Compound  Space group  Case  experiment  Theory  Computed energy gap [eV]
Ni2Pt5Co2Pd  P2/m, no. 10  -  -  r2SCAN+rVV10  0.00
Co2CaSi2  I4/mmm, no. 139  -  -  HISS+SOC  0.00
Pd2W3  I4/mmm, no. 139  -  -  HSE03  0.00
PbSrBa2Te4  P2/m, no. 10  -  -  TPSSh  2.50
Ni4PtHf  F-43m, no. 216  shear strain of +2.25% between the [001] and [110] directions  -  MS0  0.00
Ag2Cu3CoSn2  Pm  at 8 GPa  -  WC  0.00
θ-TaN  P-6m2  +4.5% shear strain between [1-100] and [11-20]  unstrained TaN (ε, hexagonal B35): band gap = 0 eV (a metal, no gap)  HSE06  0.00
InPdNiSrSi  Pma2, no. 28  -  -  HSE06  0.00
ordered LiIn0.5Al0.5STe0.5Se0.5  P1, no. 1  -  -  r²SCAN  2.58
ordered Zn0.375Hg0.625Se0.5Te0.5  P3m1, no. 156  Cm atomic arrangement with 50% mixed pairs  -  SOGGA11  0.31
UCs2O2Cl4  C2/m, no. 12  biaxially strained by +2.25% in the (001) plane, cell otherwise fixed  -  LDA+U  3.12
Pt6Sr2Si  C2/m, no. 12  -  -  LDA  0.00
SbSe2  C2/m, no. 12  biaxially strained by +3% in the (001) plane, cell otherwise fixed  -  HSE06+D3  1.34
Sb2SSe2  P-3m1, no. 164  constrained to the In2SSe2 lattice  Sb2SSe2 (alloy, Pnma): band gap = 1.25 eV (nanostructure, optical absorption)  rev-vdW-DF2  0.00
ordered Mg0.8Zn0.2Se0.2Te0.8  I-4m2, no. 119  -  -  r2SCANh  2.95
C3H9IGe  P21/m, no. 11  -  -  PBEsol+D3  3.95
La2OS2  P4/nmm  -  -  HISS  1.05
TiSi2O6  C2  -  -  GW (G0W0 from PBE)  7.20
Cu2ScAlSe4  Aem2  -  -  HSE06  1.21
ordered Sr0.5Ca0.5PtO3  C2/m, no. 12  -  -  HSE06  2.91
AgPt2Mg4  R-3m, no. 166  -2.4% (0001) biaxial strain  -  PBEsol  0.00
BiCo2AsS2  P21, no. 4  -  -  PBEsol+DMFT  0.36
Au2Mg2SrSi2  R-3m, no. 166  -  -  HSE06  0.00
Be4NaAs3  P4/mmm, no. 123  -  -  PBE0-1/3  1.89
C8H18N2Te4  C2/m, no. 12  -  -  DD-RSH-CAM  2.23
PdTe2  Pa-3, no. 205  P = 4 GPa  PdTe2 (P-3m1) at ambient pressure: band gap = 0 eV (a metal, no gap)  WC  0.00
IrAu3  Pm-3m  -  -  HSE12s  0.00
TaPb2ScO6  P4/mbm, no. 127  -1% uniaxial strain parallel to [100]  -  HSE06  2.87
Sn4MoC5  P3m1, no. 156  -  -  HSE06  0.00
SiC  P3m1, no. 156  biaxially strained by +2% in the (11-20) plane, cell otherwise fixed  unstrained SiC (4H polytype, P63mc): band gap = 3.26 eV  HSE06  2.48
RuCrV2N4  P3m1, no. 156  -3.6% [1-100] uniaxial strain, lateral dimensions fixed  -  r²SCAN  0.00
C2H6Br5SeTa  Cmc21, no. 36  -  -  ωB97X  7.61